1. Zn₃STe₂ (Cm): PBE0@PBE theoretical bandgap 2.1 eV
2. YGaAlN₃ (Cm), Cm order with 29% unlike pairs: PW91 (remark: doubtful: it includes the strain energy of another functional's geometry) total energy minus that of the Cm configuration in which 57% of pairs are unlike -0.378 meV per atom
3. NiGe2 (Cmce), -1% biaxial strain in the (001) plane: SevenNet-0 (machine-learned potential) volume per atom 15 Å³/atom
4. Ag2InSn (P3m1): DFT (r2SCAN) (remark: doubtful) DOS within ~0.2 eV of E_F 0.346 states/eV per atom
5. TaW₆ (C2/m), -2.4% biaxial strain in the (001) plane: AM05 (remark: doubtful: the k-mesh, or the interpolation on it, may be too coarse) DOS within ~0.2 eV of E_F 0.400 states/eV per atom
6. SnGeHf2O8 (Cmm2): SevenNet-0+D3(BJ) (machine-learned potential) volume per atom 12 Å³/atom
7. cubic perovskite lead metastannate: GW (G0W0 from LDA) theoretical smallest valence-to-conduction band gap at the same k-point 3.513 eV; vs experimental value: PbSnO3 (Fd-3m): band gap = 2.8 eV (powder, UV-vis diffuse reflectance)
8. cubic perovskite barium ruthenate: DFT-PBEsol volumetric mass density 7.539 g/cm^3, average nearest-neighbour interatomic distance 2.155 Å, cell parameter a 3.981 Å, mean bond length between the Ba site and its 12 nearest neighbours 2.815 Å; vs experimental value: a = 4.006 Å (powder X-ray diffraction)
9. YInSi₂O₇ (C2), -3% uniaxial strain along [001]: DFT-PBE longest In–X distance (X = first-shell neighbor) 2.215 Å, mean transverse normal strain 1.018 %
10. Bi₂SeTe₂ (R3m): DFT (LDA) C33 57.96 GPa, C44 37.74 GPa, Poisson's ratio from the Hill-averaged bulk and shear moduli 0.251
11. AlB₃N₄ (P6̄m2), at 1.5 GPa: PBE0 theoretical smallest valence-to-conduction band gap at the same k-point 4.148 eV
12. Cu₂InGaSe₄ (I4̄2m), +2.25% uniaxial strain along [001]: SevenNet-l3i5 (machine-learned potential) volume per atom 24 Å³/atom
13. L11 PtCu (R3̄m): DFT-PBE (remark: doubtful: it includes the strain energy of another functional's geometry) formation enthalpy -0.1 eV atom⁻¹
14. Ti₄AlC₂As (P6̄m2): MACE-MPA-0 (machine-learned potential) (remark: without LO-TO splitting) ω_max(Γ) 540 cm⁻¹
15. beta-germanium nitride (P6₃/m), started as P63/m: DFT-PBEsol (remark: doubtful) formation enthalpy -0.1 eV atom⁻¹; vs experimental value: Ge3N4 (phase not stated): formation enthalpy = -65.3 kJ/mol (298 K)
16. CrFeAlSb (P2₁), +1% uniaxial strain along [001]: DFT-PBE longest Cr–X distance (X = first-shell neighbor) 3.149 Å, mean transverse normal strain -0.281 %